DFT results

formula; symmetry; system; theory; remark; result; experiment
cubic CuSi; F-43m; -; HSE06 hybrid DFT; doubtful: it includes the strain energy of another functional's geometry; energy per atom referenced to the Immm structure 731.0 meV/atom; -
In2Al3P5; R3m; -2% biaxial strain in the (0001) plane; PET-MAD-S 1.6 (machine-learned potential); -; "strain energy 9.035 meV/atom; mean in-plane stress σ∥ (positive = tensile) -3.358 GPa"; -
tetragonal SmSeF; P4/nmm; cell parameters taken from SmSF; HSE06 hybrid DFT; -; total magnetic moment per atom 1.7 μB/atom; -
orthorhombic Ge2H6O2S; Cmcm; uniaxial [010] strain of -1.5%; HSE06+D3; -; electron effective mass m* 0.77 m₀; -
Mn2ZnAu3; Cmmm; -; GGA-PBEsol; -; cell volume per atom 15 Å³/atom; -
orthorhombic AlCuTi; Imma; -; GGA-PBEsol; -; total magnetic moment per atom 0.3 μB/atom; -
tetragonal AlPd7; I4/mmm; biaxially strained by -0.8% in the (001) plane; GFN1-xTB (tight binding); -; cell volume per atom 15 Å³/atom; -
Ta2NbGa2; P4/mbm; -; PET-OMat-S (machine-learned potential); -; cell volume per atom 17 Å³/atom; -
orthorhombic C2H6Se2; P212121; -; r²SCAN+D3(BJ); -; cell volume per atom 12 Å³/atom; -
Nb2CoIr; Pmn21; -3% biaxial strain in the (010) plane; r2SCAN meta-GGA; -; "density of states within about 0.2 eV of the Fermi energy 0.651 states/eV per atom; strain energy 0.626 meV/atom; mean in-plane stress σ∥ (positive = tensile) -0.141 GPa"; -
Ta4Ni; Fmmm; -; EAM (force field); -; cell volume per atom 16 Å³/atom; -
orthorhombic Cu3AsS4; Pmm2; -; OFR2; doubtful: it includes the strain energy of another functional's geometry; ΔE vs. I-42m order 70.03 meV/atom; -
trigonal ZnLaCsF6; P312; -; PBEsol+U; -; theoretical VBM–CBM gap 6.0 eV; -
monoclinic Fe2Sr2NaN3; Cc; -; GGA-PBEsol; -; highest spin moment of any atom 1.875 Bohr magnetons; -
tetragonal Mn8Ir; I4/mmm; cell parameters taken from IrNi8; r2SCAN meta-GGA; -; "elastic modulus C44 192.7 GPa; ν (Hill average) 0.287; polycrystalline P-wave velocity 6.861 km s⁻¹; transverse acoustic velocity vT in polycrystalline form 3.747 km s⁻¹; elastic-constant Debye temperature TD 558.6 K"; -
monoclinic InBi2O4F; C2/m; biaxially strained by +0.8% in the (001) plane; r2SCAN meta-GGA; -; "median optical transition energy E_med 6.731 eV; strain energy 0.792 meV/atom; mean in-plane stress σ∥ (positive = tensile) 1.450 GPa"; -
trigonal PtBaTeS6; P312; -; GGA-PBEsol; -; "elastic modulus C33 54.33 GPa; elastic modulus C44 18.20 GPa; ν (Hill average) 0.356; polycrystalline P-wave velocity 3.852 km s⁻¹; transverse acoustic velocity vT in polycrystalline form 1.820 km s⁻¹; elastic-constant Debye temperature TD 206.2 K"; -
rhombohedral Bi2Cu3KRb2; R-3m; -; GGA-PBEsol; -; "mh* (harmonic average over directions) 0.655 m₀; isotropic shear modulus μ (Hill approximation) 7.18 GPa; Hill-averaged Young's modulus 19.12 GPa; elastic modulus C11 30.79 GPa; elastic modulus C12 12.89 GPa"; -
hexagonal Pt2Si (diplatinum silicide); P-62m; +4.5% [1-100]/[0001] shear strain; GGA-PBEsol; -; "density of states within about 0.2 eV of the Fermi energy 0.204 states/eV per atom; strain energy 9.103 meV/atom; shearing stress (τ) 4.477 GPa"; -
Cu6Hf2ZrAs6; P-31m; -; PET-MAD-S 1.6 (machine-learned potential); -; cell volume per atom 17 Å³/atom; -
monoclinic Zn2Pb2SSe3; Cm; -; GGA-PBEsol; -; cell volume per atom 23 Å³/atom; -
monoclinic In4SSe5; C2/m; -; r²SCAN-L; -; density of states within about 0.2 eV of the Fermi energy 0.088 states/eV per atom; -
orthorhombic TaTiGe2Si2; F222; -; GGA-PBEsol; -; "density of states within about 0.2 eV of the Fermi energy 0.290 states/eV per atom; isotropic shear modulus μ (Hill approximation) 115.5 GPa; Hill-averaged Young's modulus 279.3 GPa; ν (Hill average) 0.209; polycrystalline P-wave velocity 6.250 km s⁻¹; transverse acoustic velocity vT in polycrystalline form 3.791 km s⁻¹"; -
monoclinic Cd2PbK2Te4; C2/m; -; HSE06 hybrid DFT; -; cell volume per atom 36 Å³/atom; -
rhombohedral SrZnO2 (strontium zinc oxide); R-3m; biaxially strained by +1% in the (10-10) plane; HSE06 hybrid DFT; -; theoretical VBM–CBM gap 3.8 eV; SrZnO2 (Pnma): band gap = 3.95 eV (nanostructure, optical absorption edge)
monoclinic TiNb2O6; C2/c; -; r2SCAN meta-GGA; -; heat of formation -3.0 eV/atom; -
Pd4In3; I4/mmm; on the lattice of Ag4In3; r2SCAN meta-GGA; -; "mean nearest-neighbour (NN) spacing 2.802 angstrom; mean distance between the palladium site and the 10 closest atoms 2.982 angstrom"; -
rhombohedral LaH2Br; R-3m; -; vdW-DF2; -; "elastic modulus C33 34.73 GPa; elastic modulus C44 9.56 GPa; ν (Hill average) 0.240"; -
monoclinic Ni4PtCo; Pm; -; HSE06 hybrid DFT; -; "density of states within about 0.2 eV of the Fermi energy 0.214 states/eV per atom; near-EF spin polarization -1.27 %; highest spin moment of any atom 2.132 Bohr magnetons"; -
monoclinic Hf2O3 (hafnium sesquioxide); C2/m; -; PET-OMAD-S (machine-learned potential); -; cell volume per atom 13 Å³/atom; -
Ba4Sr3MgGe4; Pm; -; HSE06 hybrid DFT; -; "smallest first-neighbour distance of germanium 2.914 angstrom; longest center-to-vertex distance in the Ge coordination polyhedron 3.837 angstrom"; -
monoclinic Zr3HfN4; C2/m; uniaxial [100] strain of +1.5%; r2SCAN meta-GGA; -; "longest center-to-vertex distance in the N coordination polyhedron 2.333 angstrom; average strain perpendicular to the loading direction -0.418 %"; -